DFT results

[PBEsol+D3(BJ)] Sn4S5 (No. 87): average volume per atom = 22.9 Å³ per atom
[PET-MAD-S 1.6 (machine-learned potential)] Al3As2Sb (No. 44): average volume per atom = 25.0 Å³ per atom
[r²SCAN] HfMoN2 (No. 59): average volume per atom = 10.8 Å³ per atom
[PET-OMat-S (machine-learned potential)] rock-salt boron phosphide: average volume per atom = 9.7 Å³ per atom [observed: BP (F-43m): volume = 11.77 Å³/atom (diffraction)]
[GGA-PBEsol] As2O2S (No. 15): average volume per atom = 19.0 Å³ per atom
[rVV10] La2PBr2 (C2/m): average volume per atom = 31.8 Å³ per atom
[MACE-MPA-0 (machine-learned potential)] Ge3Pb2C3 (No. 42): average volume per atom = 17.3 Å³ per atom
[r2SCAN+D3(BJ)] silicon arsenide (No. 166): average volume per atom = 22.6 Å³ per atom
[HSE12s] Cd5STe4 (Imm2): average volume per atom = 33.1 Å³ per atom
[r2SCAN+SOC] LuCu4In (No. 216), +2.4% isotropic strain within the (001) plane: average volume per atom = 15.3 Å³ per atom
[HISS] Zr5C2N3 (No. 187): average volume per atom = 12.6 Å³ per atom
[EAM (force field)] A15 Ta3Au (No. 223), +0.5% isotropic strain within the (001) plane: average volume per atom = 19.1 Å³ per atom [observed: unstrained Ta3Au (Pm-3n): volume = 17.78 Å³/atom (diffraction)]
[rev-vdW-DF2] MgLaNi2Zn2 (No. 164): average volume per atom = 17.6 Å³ per atom
[r²SCAN] Ba2HfPtO6 (No. 225): average volume per atom = 13.7 Å³ per atom
[LDA] La4Se3O4 (No. 38), -0.8% isotropic strain within the (010) plane: average volume per atom = 20.0 Å³ per atom [observed: unstrained La4Se3O4 (Amm2): volume = 21.19 Å³/atom (diffraction)]
[r²SCAN] Nb2PtCu (C2/m): average volume per atom = 15.5 Å³ per atom
[HSE] Sr2CdSb2 (Cmc21), +1% uniaxial strain along [001]: average volume per atom = 34.3 Å³ per atom
[PET-OMat-S (machine-learned potential)] KCuTe (P-6m2): average volume per atom = 29.6 Å³ per atom [observed: KCuTe (P63/mmc): volume = 28.57 Å³/atom (diffraction)]
[HSE] Na2Ca2PAs (No. 99): average volume per atom = 29.3 Å³ per atom
[HSE] Rb2AuCuSe2 (No. 12): average volume per atom = 35.6 Å³ per atom
[r²SCAN] Ca3SnSe4 (No. 221): average volume per atom = 26.7 Å³ per atom
[r²SCAN] PdZn5 (No. 189): average volume per atom = 13.9 Å³ per atom
[HSE] InGa2AlN2As2 (No. 8): average volume per atom = 17.0 Å³ per atom
[vdW-DF] CdTlAs3O6 (No. 146): average volume per atom = 20.2 Å³ per atom
[HSE03] HfWAu8 (No. 65): average volume per atom = 17.6 Å³ per atom
[LDA] dicobalt nitride (No. 58): average volume per atom = 8.6 Å³ per atom [observed: volume = 9.52 Å³/atom (diffraction)]
[r²SCAN] IrNiCu4 (P4/mmm): average volume per atom = 11.8 Å³ per atom
[r²SCAN] rock-salt indium arsenide (No. 225), -3% [110] uniaxial strain: average volume per atom = 22.7 Å³ per atom [observed: unstrained InAs (F-43m): volume = 27.79 Å³/atom (diffraction)]
[LDA] tungstenite (tungsten disulfide) (No. 194), at p = 2 GPa: average volume per atom = 16.4 Å³ per atom [observed: WS2 (P63/mmc) at ambient pressure: volume = 17.68 Å³/atom (diffraction)]
[SevenNet-0 (machine-learned potential)] PtNiGe (No. 129): average volume per atom = 13.9 Å³ per atom
[r²SCAN] Cu3Au-type CrPt3, +1.5% isotropic strain within the (110) plane: average volume per atom = 15.1 Å³ per atom [observed: unstrained CrPt3 (Pm-3m): volume = 14.52 Å³/atom (diffraction)]
[r²SCAN] LaAgSi (I-4m2): average volume per atom = 23.9 Å³ per atom